{"compound": "hydrogen iodide (HI)", "space_group": "Fm-3m, #225", "system": "at p = 1.5 GPa", "method": "rev-vdW-DF2", "reflectance at 589 nm [%]": 75.47, "refractive index at 589 nm": 3.188, "extinction coefficient at 589 nm": 5.870, "refractive index at 193 nm": 2.228, "extinction coefficient at 193 nm": 1.151}
{"compound": "rubidium zinc phosphide RbZn4P3", "space_group": "R-3m, #166", "method": "DFT (PBEsol)", "remark": "doubtful: the gap is so narrow that the bands may be inverted", "hole mass (harmonic mean over directions) [m_e]": 0.209}
{"compound": "magnesium cadmium boride MgCdB4", "space_group": "Cm, #8", "method": "PET-MAD-S 1.6 (machine-learned potential)", "energy of formation [eV/atom]": 0.1}
{"compound": "monoclinic Pt3Si", "system": "(001)-plane biaxial strain: -0.75%", "method": "HSEsol", "density of states within about 0.2 eV of the Fermi level [states/eV per atom]": 0.139}
{"compound": "strontium tin antimonide SrSn2Sb2", "space_group": "R-3m, #166", "method": "DFT (PBEsol)", "volume [Å³/atom]": 31}
{"compound": "SrCaBi6", "space_group": "Cmmm", "system": "Cmmm order", "method": "MACE-MPA-0 (machine-learned potential)", "shear modulus (Hill average) [GPa]": 9.97, "Young's modulus (Hill average) [GPa]": 27.77, "highest zone-centre vibration of the computed cell [cm⁻¹]": 124.4, "energy relative to the P4/mmm order [meV/atom]": 0.261, "Poisson's ratio (Hill average)": 0.393, "longitudinal speed of sound in a polycrystal [km/s]": 2.522}
{"compound": "V8CrRe", "space_group": "C2/m", "method": "SG4", "density of states within about 0.2 eV of the Fermi level [states/eV per atom]": 1.289}
{"compound": "cesium diuranate (Cs2U2O7)", "space_group": "C2/m, #12", "system": "(001)-plane biaxial strain: +0.75%", "method": "DFT (PBEsol)", "lowest optical phonon at the zone centre (negative if imaginary) [cm⁻¹]": 39.06, "mean electronic relative permittivity": 4.061, "long-wavelength refractive index (mean over directions)": 2.015}
{"compound": "niobium pentaiodide (NbI5)", "space_group": "P-1, #2", "method": "rev-vdW-DF2", "hole mass (harmonic mean over directions) [m_e]": 0.699}
{"compound": "AgTeS2", "space_group": "Pmn2_1, #31", "system": "at p = 4 GPa", "method": "DFT (LDA)", "density of states within about 0.2 eV of the Fermi level [states/eV per atom]": 0.245}
{"compound": "titanium palladium oxide TiPd2O6", "space_group": "P-31m, #162", "method": "hybrid DFT (HSE06)", "computed band gap [eV]": 2.2}
{"compound": "V2Pd2GeSi", "space_group": "Pmc2_1, #26", "method": "DFT (r2SCAN)", "volume [Å³/atom]": 14}
{"compound": "scandium titanium nitride ScTi3N4", "space_group": "P6_3/mmc, #194", "system": "cell parameters taken from YTi3N4", "method": "DFT (PBEsol)", "bulk modulus [GPa]": 211}
{"compound": "Hf-Mn-Pd compound HfMnPd6", "space_group": "P4/mmm, #123", "method": "DFT (PBEsol)", "lowest optical phonon at the zone centre (negative if imaginary) [cm⁻¹]": 106.0}
{"compound": "Xe", "space_group": "P63/mmc", "system": "at 1.5 GPa", "method": "PET-OMat-S+D3(BJ) (machine-learned potential)", "lowest optical phonon at the zone centre (negative if imaginary) [cm⁻¹]": 25.73}
{"compound": "VCuAl", "space_group": "P4/nmm", "method": "BEEF-vdW", "density of states within about 0.2 eV of the Fermi level [states/eV per atom]": 0.558}
{"compound": "IrCo6Pt5", "space_group": "Cmmm", "method": "SevenNet-l3i5 (machine-learned potential)", "remark": "without LO-TO splitting", "top optical phonon [cm-1]": 288}
{"compound": "stannite Cu2HgSnSe4", "system": "(001)-plane biaxial strain: +1%", "method": "PET-OMat-S (machine-learned potential)", "volume [Å³/atom]": 26, "measured": "unstrained Cu2HgSnSe4 (I-42m): volume 24.25 Å³/atom (diffraction)"}
{"compound": "indium telluride In3Te4", "space_group": "R-3m, #166", "system": "+1.5% [0001] uniaxial strain", "method": "DFT (r2SCAN)", "density of states within about 0.2 eV of the Fermi level [states/eV per atom]": 0.190}
{"compound": "In3Sb2As", "space_group": "I4/mmm, #139", "system": "+0.8% [110] uniaxial strain", "method": "DFT (r2SCAN)", "lattice constant a [Å]": 4.236, "lattice constant c [Å]": 17.86, "density [g/cm³]": 6.868, "mean distance to the nearest neighbour [Å]": 2.899, "shortest distance from In to its first shell of neighbours [Å]": 2.812, "longest distance from In to its first shell of neighbours [Å]": 3.125}
{"compound": "lanthanum diselenide (LaSe2)", "space_group": "Pma2, #28", "method": "vdW-DF-cx", "remark": "doubtful: it includes the strain energy of another functional's geometry", "energy of formation [eV/atom]": -1.9}
{"compound": "MnRh2Sb", "space_group": "I4/mmm", "method": "DFT (PBEsol)", "volume [Å³/atom]": 15}
{"compound": "Zr-Ta-Mn compound Zr2TaMn3", "space_group": "P4/mmm, #123", "system": "-0.8% [001] uniaxial strain", "method": "DFT (PBEsol)", "remark": "doubtful", "spin polarisation near the Fermi level [%]": -26.34}
{"compound": "Li2GeSe3", "space_group": "Cm, #8", "method": "MACE-MPA-0 (machine-learned potential)", "volume [Å³/atom]": 25}
{"compound": "double perovskite Ba2YSbO6", "method": "mBJ", "remark": "doubtful", "hole mass (harmonic mean over directions) [m_e]": 1.633}
{"compound": "Ni4Pd3In3", "space_group": "P2/m", "system": "on the lattice of Ni4Cu3In3", "method": "DFT (PBEsol)", "density of states within about 0.2 eV of the Fermi level [states/eV per atom]": 0.649}
{"compound": "HgInAsSe", "space_group": "R3m", "method": "PET-OMat-S (machine-learned potential)", "bulk modulus [GPa]": 43}
{"compound": "indium gallium aluminum arsenide In3Ga4AlAs8", "space_group": "Pm, #6", "method": "WC", "computed band gap [eV]": 0.0}
{"compound": "copper sulfide Cu5S", "space_group": "C2/m, #12", "method": "optB86b-vdW", "computed band gap [eV]": 0.0}
{"compound": "indium copper oxide InCu7O4", "space_group": "C2/m, #12", "method": "DFT (PBEsol)", "computed band gap [eV]": 0.2}
{"compound": "zinc aluminum telluride (ZnAl2Te4)", "space_group": "P-42m, #111", "method": "hybrid DFT (HSE06)", "energy of formation [eV/atom]": -0.6}
{"compound": "Ba-Pt-Ag compound BaPt4Ag", "space_group": "F-43m, #216", "method": "DFT (PBEsol)", "volume [Å³/atom]": 19}